First-principles data

## tetragonal AgHgPS₄ (#82)
HSE06 hybrid DFT results
mass density: 4.466 g/cm^3
mean nearest-neighbour (NN) spacing: 2.191 Å
unit-cell parameter a: 6.007 Å
c-axis lattice parameter: 9.637 Å
⟨d⟩ from the Ag site to its 4 NNs: 2.556 Å

## rhombohedral S (R-3), at 0.5 GPa
PET-OMAD-S+D3(BJ) (machine-learned potential) results
V/N: 19.5 Å³/atom
experiment: S (R-3) at ambient pressure: volume 23.56 Å³/atom (183 K, diffraction)